Simulation summary

TiRuNi2Si8 (space group Cmmm, no. 65) (at 4 GPa) was studied in GGA-PBEsol, where its calculated band gap equals 0.00 eV.
Within optB88-vdW, TaNbCN (space group P3m1, no. 156) (biaxially strained by -2.4% in the (0001) plane) is found to have a calculated band gap of 0.00 eV.
ordered Ga0.5Al0.5N (space group P3m1, no. 156) (+1.5% strain along the [0001] axis, no transverse cell relaxation) was studied in HSE06@PBE, where its calculated band gap equals 3.66 eV.
Measurements on Ba2ScTaO6 (Fm-3m) find a band gap of 4.66 eV (powder, diffuse reflectance). Within GW (G₀W₀@PBE), Ba2ScTaO6 (space group P4/mmm, no. 123) is found to have a calculated band gap of 2.45 eV.